DFT results

We ran PBE on substitutional aluminum on the silicon site in GeSiO4 (P-421m, tetragonal) (1 in 4) and found that its unit-cell edge length a is 4.391 Å, its unit-cell edge length c is 5.661 Å, its mean distance between the dopant and its 6 nearest neighbours is 1.898 Å and its relative change in volume per atom is 1.893 %.

We ran PBEsol on Al substituting for Si in Mg2GeSiN4 (P21) (1 in 4) and found that its unit-cell edge length a is 5.440 Å, its cell parameter along the b axis is 5.093 Å, its unit-cell edge length c is 6.559 Å, its mean distance between the dopant and its 4 nearest neighbours is 1.871 Å and its relative change in volume per atom is 1.485 %.

When Zr2S3Te (P3m1, trigonal) (under +3% of biaxial strain in the (0001) plane (on the ordered crystal's own axes)) is calculated with PBE+D3(BJ), the unit-cell edge length a is 3.702 Å and the unit-cell edge length c is 12.11 Å.

We ran PBEsol on substitutional zirconium on the lutetium site in LuGaO3 (P3m1, trigonal) (under -3.6% of biaxial strain in the (0001) plane (on the ordered crystal's own axes), 14.3% Zr) and found that its unit-cell edge length a is 3.184 Å, its unit-cell edge length c is 7.009 Å, its mean distance between the dopant and its 6 nearest neighbours is 2.094 Å and its relative change in volume per atom is 3.799 %.

When Ti2HfCN2 (P-3m1, trigonal) is calculated with r2SCAN, the unit-cell edge length a is 3.116 Å and the unit-cell edge length c is 7.512 Å.

When CdSiP2 (P3m1) is calculated with LDA, the unit-cell edge length a is 3.834 Å and the unit-cell edge length c is 6.522 Å.

When cubic SrSnO3 (Pm-3m) is calculated with PBEsol, the unit-cell edge length a is 4.064 Å, the crystal density is 6.292 g/cc, the mean NN distance is 2.200 Å and the average bond length from Sr to its 12 closest atoms is 2.874 Å. Experiment gives SrSnO3 (perovskite, Pnma) a density of 6.434 g/cm³ (from unit-cell volume).

When a 2D sheet of PtPdS4 is calculated with PBEsol, the unit-cell edge length a is 3.523 Å, the cell parameter along the b axis is 6.098 Å and the vertical height h between the lowest and highest atoms is 2.454 Å.

When Mg6CdZnO8 (P4/mmm) is calculated with PBEsol, the unit-cell edge length a is 4.325 Å and the unit-cell edge length c is 8.580 Å.

We ran PBEsol on substitutional nitrogen on the carbon site (site 7 of 7) in 21R-SiC (R3m, rhombohedral) (14.3% N) and found that its unit-cell edge length a is 3.075 Å, its unit-cell edge length c is 52.35 Å, its mean distance between the dopant and its 4 nearest neighbours is 1.870 Å and its relative change in volume per atom is -1.390 %.

When Sb substituting for Te (next to 3 Mo) in TiMoTe4 (P-6m2) (under +1.5% of biaxial strain in the (0001) plane, 25% Sb) is calculated with rev-vdW-DF2, the unit-cell edge length a is 3.691 Å, the unit-cell edge length c is 13.38 Å, the mean distance between the dopant and its 3 nearest neighbours is 2.756 Å and the relative change in volume per atom is -1.730 %.

When In3As2Sb (Imm2, orthorhombic) is calculated with PBE, the unit-cell edge length a is 4.485 Å, the cell parameter along the b axis is 13.45 Å, the unit-cell edge length c is 6.329 Å, the crystal density is 5.359 g/cc, the mean NN distance is 2.709 Å and the smallest interatomic separation is 2.684 Å.

When Ba2Ag2PBi (P-6m2, hexagonal) is calculated with PBEsol, the unit-cell edge length a is 4.708 Å, the unit-cell edge length c is 8.955 Å, the crystal density is 7.055 g/cc, the mean NN distance is 2.955 Å and the smallest interatomic separation is 2.718 Å.

When Sn substituting for Ga in InGaSeTe (P-6m2) (under -0.5% of biaxial strain in the (0001) plane (on the ordered crystal's own axes), 1 in 8) is calculated with PBE+D3(BJ), the unit-cell edge length a is 4.024 Å, the unit-cell edge length c is 16.84 Å, the mean distance between the dopant and its 4 nearest neighbours is 2.730 Å and the relative change in volume per atom is 0.601 %.

When substitutional fluorine on the oxygen site (site 2 of 3) in Li5TaO5 (C2/m, monoclinic) (20% F) is calculated with PBE, the unit-cell edge length a is 9.687 Å, the cell parameter along the b axis is 4.074 Å, the unit-cell edge length c is 5.988 Å, the mean distance between the dopant and its 6 nearest neighbours is 2.153 Å and the relative change in volume per atom is 2.868 %.

We ran PBEsol on Li substituting for Cd (site 5 of 5) in Cd5Zn2SSe6 (R3m) (6.67% Li) and found that its unit-cell edge length a is 4.150 Å, its unit-cell edge length c is 72.09 Å, its mean distance between the dopant and its 4 nearest neighbours is 2.482 Å and its relative change in volume per atom is -1.244 %.

When Sb substituting for Mo (next to 2 S and 4 Te) in Mo2S3Te (Imm2) (1 in 8) is calculated with PBE+D3(BJ), the unit-cell edge length a is 3.180 Å, the cell parameter along the b axis is 25.84 Å, the unit-cell edge length c is 5.757 Å, the mean distance between the dopant and its 6 nearest neighbours is 2.781 Å and the relative change in volume per atom is 3.406 %.

We ran PBEsol on Si5C (I-4m2, tetragonal) and found that its unit-cell edge length a is 3.567 Å and its unit-cell edge length c is 15.40 Å.

When Al substituting for Zn in MgZn2O3 (I-4m2) (under -2.4% of biaxial strain in the (001) plane, 1 in 18) is calculated with PBEsol, the unit-cell edge length a is 3.160 Å, the unit-cell edge length c is 14.00 Å, the mean distance between the dopant and its 4 nearest neighbours is 1.800 Å and the relative change in volume per atom is 0.009 %.

We ran PBEsol on Sr2HfZrO6 (Pmna, orthorhombic) and found that its unit-cell edge length a is 5.778 Å, its cell parameter along the b axis is 8.118 Å, its unit-cell edge length c is 5.798 Å, its crystal density is 6.606 g/cc, its mean NN distance is 2.158 Å and its average bond length from Zr to its 6 closest atoms is 2.086 Å.

When TiMo (Pm-3m, cubic) is calculated with PBEsol, the unit-cell edge length a is 3.126 Å.

When alpha-Zr (P63/mmc, hexagonal) is calculated with r2SCAN, the unit-cell edge length a is 3.246 Å and the unit-cell edge length c is 5.152 Å. Experimentally, it has a = 3.231, c = 5.148 Å (α, hcp, 298 K).

We ran rev-vdW-DF2 on NaCl-type SnSe and found that its unit-cell edge length a is 6.017 Å, its crystal density is 6.029 g/cc, its mean NN distance is 3.008 Å and its average bond length from Sn to its 6 closest atoms is 3.008 Å. In experiments on it, a = 5.99 Å (NaCl type, 298 K). In experiments on SnSe (Pnma), the density is 6.179 g/cm³.

We ran PBEsol on BeGePAs (R3m, rhombohedral) and found that its unit-cell edge length a is 3.752 Å, its unit-cell edge length c is 18.17 Å, its crystal density is 4.217 g/cc, its mean NN distance is 2.238 Å and its smallest interatomic separation is 2.173 Å.

When Y2Sc3N5 (C2/m, monoclinic) is calculated with PBEsol, the unit-cell edge length a is 10.86 Å, the cell parameter along the b axis is 3.282 Å, the unit-cell edge length c is 8.048 Å, the crystal density is 5.096 g/cc, the mean NN distance is 2.247 Å and the cell angle beta (conventional cell) is 119.6 °.

When substitutional fluorine on the oxygen site in MgZn3O4 (I222, orthorhombic) (under -1.5% of biaxial strain in the (100) plane, 1 in 16) is calculated with PBE, the unit-cell edge length a is 4.545 Å, the cell parameter along the b axis is 4.790 Å, the unit-cell edge length c is 9.087 Å, the mean distance between the dopant and its 4 nearest neighbours is 2.185 Å and the relative change in volume per atom is 1.641 %.

When Ga2AlAsSb2 (Imm2, orthorhombic) is calculated with PBEsol, the unit-cell edge length a is 4.224 Å, the cell parameter along the b axis is 12.69 Å and the unit-cell edge length c is 5.971 Å.

When delta-WN (P-6m2, hexagonal) is calculated with PBEsol, the unit-cell edge length a is 2.845 Å, the unit-cell edge length c is 2.882 Å, the crystal density is 16.26 g/cc, the mean NN distance is 2.185 Å and the smallest interatomic separation is 2.185 Å. When it is measured, a = 2.893, c = 2.826 Å (delta, hexagonal) and the density is 15940 kg/m³, or 15.94 g/cm³ (hexagonal).

We ran r2SCAN+D3(BJ) on substitutional hafnium on the zirconium site in ZrCl3 (P63/mcm, hexagonal) (1 in 6) and found that its unit-cell edge length a is 6.338 Å, its unit-cell edge length c is 5.993 Å, its mean distance between the dopant and its 6 nearest neighbours is 2.501 Å and its relative change in volume per atom is -0.460 %.

When W substituting for Nb in Li2NbAsO6 (R3) (1 in 4) is calculated with PBEsol, the unit-cell edge length a is 5.064 Å, the unit-cell edge length c is 14.03 Å, the mean distance between the dopant and its 6 nearest neighbours is 1.951 Å and the relative change in volume per atom is 0.964 %.

When AsNbS4 (Cm) is calculated with PBE+D3(BJ), the unit-cell edge length a is 11.96 Å, the cell parameter along the b axis is 3.378 Å, the unit-cell edge length c is 6.041 Å, the crystal density is 4.096 g/cc, the mean NN distance is 2.389 Å and the cell angle beta (conventional cell) is 100.4 °.

We ran r2SCAN on CeMg2Si2-type BaPd2As2 and found that its unit-cell edge length a is 4.375 Å, its unit-cell edge length c is 5.818 Å, its crystal density is 7.456 g/cc, its mean NN distance is 2.741 Å and its average bond length from As to its 6 closest atoms is 2.675 Å. Experimentally, BaPd2As2 (P4/mmm) has a = 4.344, c = 5.754 Å (CeMg2Si2-type, primitive tetragonal, powder XRD).